First-principles data

Compound	Space group	System	experiment	Functional	Result
rock-salt sodium chloride	-	(001) slab, 8.4 Å thin film	surface energy = 0.3 J/m² ((001) face, extrapolated to 0 K, cleavage or contact angle)	PBEsol	specific surface energy 0.17 J m⁻²
hexagonal LaBr3	P63/m	-	a = 7.971, c = 4.522 Å	r2SCAN	lattice parameter a 8.064 Å; length of lattice vector c 4.510 Å
La₂Sc	-	thin (110)-oriented layer, approx. thickness 10 Å, Ag instead of the outermost La	-	HISS	computed E_gap 0.00 eV
ordered Mg₀.₂₅Cd₀.₁₂₅Zn₀.₆₂₅O	Pm, no. 6	-	-	PBEsol	CBM effective mass 0.16 m_0
Pb8Sn2Se6Te3S	Pm	-	-	SOGGA	enthalpy of mixing ΔH_mix from the R3m end members Pb₄SnSe₃Te₂ and Pb₄SnSe₃S₂ 6.472 meV per atom
MgNiP	P63/mmc	B substituting for P, 1 in 8	-	TPSS	electronic density of states near the Fermi level (within about 0.4 eV) 0.449 states/eV per atom
BaVS₂O₈	R3̄, no. 148	neutral S monovacancy (v(S)), 36-atom supercell, elemental reference states	-	r2SCAN+D3(BJ)	E_f 1.87 eV
VNi₂Ge	P2₁/m, no. 11	(010) slab, 7.6 Å thin film	-	HSE06	work function Φ 4.64 eV
MgMnGe	-	thin (100)-oriented layer, approx. thickness 8 Å, In instead of the outermost Mg	-	LDA	work function Φ 4.71 eV
CaMgGe	Pnma, no. 62	(100) slab, 7.4 Å thin film	-	r2SCAN+rVV10	CBM depth below vacuum 1.95 eV
Ta₂Pd	P4/nmm, no. 129	-	-	EAM (force field)	V/N 17.4 A^3/atom
TiW₂MoAl₁₂	Pmm2, no. 25	neutral Al monovacancy (VAl) (site 1 of 8), calculated in a cell of 32 atoms	-	r2SCAN-L	electronic density of states near the Fermi level (within about 0.4 eV) 0.217 states/eV per atom
Co₄PdNi	P6̄m2, no. 187	-	-	r2SCAN	B_0 213 GPa
PtCu2	-	(001) film, about 11 Å thick, with Ag for the outermost Cu	-	HSEsol	computed E_gap 0.00 eV
Mg₈Au₃Bi₂	Cmmm, no. 65	(010) slab, 14.6 Å thin film	-	HSE12s	electronic density of states near the Fermi level (within about 0.2 eV) 0.319 states/eV per atom
ScIr₂In	P4/mmm, no. 123	neutral In monovacancy (VIn), 32-atom supercell, elemental reference states	-	r2SCAN+SOC	E_f 3.45 eV